Computed values

BiIn3PAs3 (space group No. 38) was studied in PET-MAD-S 1.6 (machine-learned potential), where its GH equals 6.22 GPa, its Hill-averaged Young's modulus equals 17.94 GPa, its Poisson's ratio (Hill) equals 0.442, its vL (polycrystal) equals 3.259 km/s, its S-wave velocity of the polycrystalline material equals 1.050 km/s and its Debye characteristic temperature from elastic data equals 114.8 K. L12 TiCo3 (space group No. 221) (-3% biaxial strain in the (110) plane, other dimensions held) was studied in DFT (PBEsol) (remark: doubtful), where its E_strain equals 18.90 meV/atom. wurtzite AlSb (space group P63mc) was studied in r²SCAN+D4, where its volume equals 29 Å³/atom. As measured, AlSb (F-43m) has a volume of 28.86 Å³/atom (diffraction). ordered TaAs1.5P0.5 (space group No. 8) (-1% uniaxial strain along [001]) was studied in DFT (PBEsol), where its E_strain equals 1.425 meV/atom and its uniaxial tensile stress (negative in compression) equals -2.670 GPa. Zn8S7Te (space group P3m1) (+1.2% uniaxial strain along [11-20]) was studied in DFT (PBEsol), where its unit-cell parameter a equals 3.849 Å, its length of lattice vector c equals 25.16 Å, its crystal density equals 4.466 g/cc, its mean NN distance equals 2.336 Å, its shortest Zn–neighbor distance in the first coordination shell equals 2.293 Å and its maximum distance from Zn to its first-shell neighbors equals 2.613 Å. FeCoSi4 (space group No. 166) (at 10 GPa) was studied in optB88-vdW, where its mean density of states in a window of roughly ±0.2 eV centred on EF equals 0.567 states/eV per atom. Within DFT (PBE), ordered Sc0.5In0.5N (space group No. 166) (at 6 GPa) is found to have a ΔV/V0 of -3.080 %. ordered Mg0.25Cd0.75S0.5Se0.5 (space group No. 8) was studied in DFT (LDA), where its volume equals 25 Å³/atom.